First-principles data

With LAK, we obtain for tetragonal MgPd4Ag4 in I4/mmm, no. 139 a density of states within about 0.2 eV of the Fermi energy of 0.293 states/eV per atom.

Calculations on tetragonal CsTlTcFCl5 in P4mm, no. 99 with SCAN+rVV10 yield a calculated band gap E_g of 0.0 eV.

With HSE06, we obtain for tetragonal ScAsTe in P4/nmm, no. 129 a calculated band gap E_g of 0.0 eV.

Calculations on TiTa5Ge3 in R3 with r²SCAN+SOC yield a density of states within about 0.2 eV of the Fermi energy of 0.417 states/eV per atom.

With r2SCAN, we obtain for tetragonal AgLiMnAsTe4 in I-4, no. 82 a lattice parameter a of 6.429 Å, a lattice parameter c of 12.13 Å, a calculated density of 5.004 g/cm^3 and an average nearest-neighbor distance of 2.708 Å.

Calculations on RuAl5 in P4/mmm with PET-OMat-S (machine-learned potential) yield a minimum optical phonon frequency ω_min at the Γ point (imaginary modes negative) of 77.23 1/cm.

Calculations on VNb3C2N2 in P3m1 with HSE06 yield a volume per atom of 10 Å³ per atom.

With B3LYP, we obtain for tetragonal CSe2 (carbon diselenide) in P4_2/mnm, no. 136 (under an applied pressure of 4.5 GPa) a calculated min. direct gap of 2.763 eV.

With r2SCAN, we obtain for CsBrCl2 in P63/mmc (+3% biaxial strain in the (0001) plane) a volume per atom of 52 Å³ per atom.

With BEEF-vdW, we obtain for hexagonal Mn4NiC2As in P-6m2, no. 187 a density of states within about 0.2 eV of the Fermi energy of 0.596 states/eV per atom, a near-E_F spin polarization of -43.71 % and a largest local spin magnetic moment μ_spin of 2.413 Bohr magnetons.

With PBEsol, we obtain for rhombohedral RuCo3GeSi3 in R3, no. 146 (under biaxial strain of -3% in the (0001) plane) a volume per atom of 11 Å³ per atom.

Calculations on Sc4P2Se3 in C2/m with PBE0 yield a calculated min. direct gap of 2.123 eV.

With PET-OMat-S (machine-learned potential), we obtain for hexagonal Zr4GaSiC2 in P-6m2, no. 187 (under biaxial strain of +1.2% in the (10-10) plane) a volume per atom of 17 Å³ per atom.

With r2SCAN, we obtain for tetragonal WPd8 in I4/mmm, no. 139 an E_f of -0.1 eV per atom.

Calculations on tetragonal ScTa2Al4 in I4/mmm, no. 139 with r²SCAN+D3(BJ)-ATM yield an E_f of -0.4 eV per atom.

With r2SCAN, we obtain for monoclinic GaAl6NP6 in Cm, no. 8 a directional harmonic mean hole mass ⟨1/m_h*⟩⁻¹ of 0.446 m0.

Calculations on GaVS4 in Pnc2 with r2SCAN yield a minimum optical phonon frequency ω_min at the Γ point (imaginary modes negative) of -79.74 1/cm.

Calculations on orthorhombic Au2SnSb in Imma, no. 74 with LDA yield a calculated band gap E_g of 0.0 eV.

Calculations on tetragonal W4Ag in I4/m, no. 87 with HSE06 yield a single-crystal elastic constant C33 of 405.2 GPa, a single-crystal elastic constant C44 of 98.77 GPa, a Poisson's ratio from the Hill-averaged bulk and shear moduli of 0.362, a polycrystalline longitudinal sound velocity of 4.661 km/s, a v_t (polycrystal) of 2.166 km/s and a Debye temperature Θ_D from the average sound velocity of 287.6 K.

Calculations on BaSr3O4 in Pm-3m with r²SCAN+rVV10 yield a directional harmonic mean hole mass ⟨1/m_h*⟩⁻¹ of 0.880 m0.

With r2SCAN, we obtain for trigonal CoPd3Sn4 in P-3m1, no. 164 (in the unit cell of CoCu3Sn4) a single-crystal elastic constant C33 of 335.9 GPa, a single-crystal elastic constant C44 of 79.85 GPa, a Poisson's ratio from the Hill-averaged bulk and shear moduli of 0.368, a polycrystalline longitudinal sound velocity of 4.886 km/s, a v_t (polycrystal) of 2.235 km/s and a Debye temperature Θ_D from the average sound velocity of 285.9 K.

With PBEsol, we obtain for tetragonal TaMnCu6 in P4/mmm, no. 123 a minimum optical phonon frequency ω_min at the Γ point (imaginary modes negative) of -68.15 1/cm.

Calculations on tetragonal Cu2MnHfS4 in I-42m, no. 121 (under biaxial strain of -1% in the (010) plane) with HSE06 yield a longest Hf–neighbour distance in the first coordination sphere of 2.404 Å and an out-of-plane strain normal to (010) of 0.978 %.

Calculations on trigonal Ti3Se2Te4 in P-3m1, no. 164 (in the unit cell of Zr3Se2Te4) with rVV10 yield a single-crystal elastic constant C33 of 13.36 GPa, a single-crystal elastic constant C44 of 6.46 GPa and a Poisson's ratio from the Hill-averaged bulk and shear moduli of 0.182.

Experiment gives CuAlSe2 (chalcopyrite, I-42d) a bulk modulus of 84 GPa. Calculations on CuAlSe2 in P42/m with PBEsol yield a bulk modulus K of 14 GPa.

With TM, we obtain for Ni3PdPt4Pb4 in I4mm (-3% biaxial strain in the (100) plane) a density of states within about 0.4 eV of the Fermi energy of 0.716 states/eV per atom.

Calculations on tetragonal Ti5Li3 in P4/mmm, no. 123 with r2SCAN yield a single-crystal elastic constant C33 of 66.70 GPa, a single-crystal elastic constant C44 of 15.86 GPa, a Poisson's ratio from the Hill-averaged bulk and shear moduli of 0.385, a polycrystalline longitudinal sound velocity of 4.613 km/s, a v_t (polycrystal) of 1.998 km/s and a Debye temperature Θ_D from the average sound velocity of 255.5 K.

With rev-vdW-DF2, we obtain for PdWS2Se2 in P-3m1 a calculated band gap E_g of 0.0 eV.

With PBEsol, we obtain for cubic pyrochlore calcium pyrotantalate (+1.6% strain applied along the [111] axis) an effective mass of electrons of 0.70 m0.

With PET-MAD-S 1.6 (machine-learned potential), we obtain for tetragonal Li5HCl4 in I4/mmm, no. 139 a Hill shear modulus of 22.60 GPa, a Young's modulus (Voigt–Reuss–Hill average) of 54.98 GPa, a single-crystal elastic constant C11 of 69.39 GPa, a single-crystal elastic constant C12 of 13.33 GPa, a single-crystal elastic constant C13 of 19.37 GPa and a single-crystal elastic constant C33 of 49.89 GPa.

Experiment gives unstrained TiO2 (anatase, I41/amd) a smallest direct gap of 3.98 eV (experiment quoted from earlier work). Calculations on anatase titanium dioxide (sheared by +1.12% between the [001] and [100] axes) with DD-RSH-CAM yield a calculated min. direct gap of 4.950 eV.

Calculations on Mg2Cd3AgCu2 in C222 with r2SCAN yield a calculated band gap E_g of 0.0 eV.